Task: estimate the DFT-PBEsol result for Mg2SnSiAs4 (I-4).
Answer: cell volume per atom 25.4 Å³ per atom

In the lab, unstrained LaAlO3 (Pm-3m) shows a volume of 11.08 Å³/atom (diffraction).
Q: What does DFT (r2SCAN) give for cubic lanthanum aluminium oxide (Pm-3m, no. 221) (-1% (111) biaxial strain)?
A: The cell volume per atom is 10.7 Å³ per atom.

Q: What does CHGNet 0.3.0 (machine-learned potential) give for Ta2Nb2CN3 (I4/mmm)?
A: The cell volume per atom is 11.1 Å³ per atom.

Q: What does DFT-PBE give for Ag3In3SnSb (Pm, no. 6)?
A: The cell volume per atom is 24.8 Å³ per atom.

Task: estimate the DFT-PBEsol result for CdZnO2 (P3m1) (-2% uniaxial strain along [0001]).
Answer: cell volume per atom 13.9 Å³ per atom

Task: estimate the GFN1-xTB (tight binding) result for ordered W0.25Mo0.75S1.5Se0.5 (P3m1, no. 156) (+3% (0001) biaxial strain) (remark: doubtful: it relaxed to a cell whose proportions differ from the given one's by over 8%).
Answer: cell volume per atom 19.0 Å³ per atom

Q: What does DFT-PBEsol give for HfTaSi2 (P4/mmm, no. 123)?
A: The cell volume per atom is 17.5 Å³ per atom.

As measured, NaF (Fm-3m) has a volume of 12.49 Å³/atom (341 K, diffraction).
Q: What does SCAN give for rock-salt sodium fluoride?
A: The cell volume per atom is 11.8 Å³ per atom.

Q: What does PET-OMAD-S (machine-learned potential) give for InAl2AsP2 (Cm, no. 8)?
A: The cell volume per atom is 22.7 Å³ per atom.

Q: What does MACE-MPA-0 (machine-learned potential) give for Ti2CSn MAX phase (P63/mmc, no. 194)?
A: The cell volume per atom is 15.0 Å³ per atom.

Q: What does MACE-MPA-0 (machine-learned potential) give for NiCu (C2/m)?
A: The cell volume per atom is 11.4 Å³ per atom.

In experiments on Mn (I-43m), the volume is 12.21 Å³/atom (298 K, diffraction).
Q: What does MEAM (force field) give for elemental manganese (Fm-3m, no. 225) (relaxed from Fmmm)?
A: The cell volume per atom is 12.5 Å³ per atom.

When HgS (P3221) is measured, the volume is 23.55 Å³/atom (diffraction).
Task: estimate the PBE+D3(BJ) result for mercury(II) sulfide (P3221, no. 154).
Answer: cell volume per atom 23.4 Å³ per atom

Task: estimate the PET-MAD-S 1.6 (machine-learned potential) result for ScZrMo4 (F-43m) (at 10 GPa).
Answer: cell volume per atom 17.1 Å³ per atom

Task: estimate the SevenNet-0 (machine-learned potential) result for SnSi2O6 (C222, no. 21).
Answer: cell volume per atom 16.6 Å³ per atom

Q: What does DFT-PBEsol give for HfWZr2Si4 (Pm, no. 6) (ε_[010] = -2%, uniaxial)?
A: The cell volume per atom is 16.1 Å³ per atom.

In the lab, LiBr (Fm-3m) shows a volume of 20.81 Å³/atom (diffraction).
Q: What does r²SCAN+SOC give for rock-salt lithium bromide?
A: The cell volume per atom is 20.6 Å³ per atom.

Task: estimate the rev-vdW-DF2 result for GeSb2S4 (R-3m, no. 166).
Answer: cell volume per atom 22.4 Å³ per atom

Measurements on unstrained Mg2Pb (Fm-3m) find a volume of 26.62 Å³/atom (diffraction).
Q: What does PW91 give for antifluorite dimagnesium plumbide (ε_[001] = -1.5%, uniaxial)?
A: The cell volume per atom is 27.5 Å³ per atom.

Q: What does MACE-MPA-0 (machine-learned potential) give for BaCaNb2O6 (Pmm2)?
A: The cell volume per atom is 13.8 Å³ per atom.

Q: What does DFT (r2SCAN) give for Ir7Pt (Cmmm, no. 65)?
A: The cell volume per atom is 14.4 Å³ per atom.

Task: estimate the DFT (r2SCAN) result for ordered In0.4Ga0.4Al0.2P (C222, no. 21).
Answer: cell volume per atom 22.4 Å³ per atom

In the lab, VOF3 (P21/c) shows a volume of 13.02 Å³/atom (183 K, diffraction).
Task: estimate the PET-OMat-S+D3(BJ) (machine-learned potential) result for vanadium trifluoride oxide (Pnc2, no. 30).
Answer: cell volume per atom 13.7 Å³ per atom

Task: estimate the Stillinger-Weber (force field) result for Cd2ZnS3 (C2).
Answer: cell volume per atom 23.1 Å³ per atom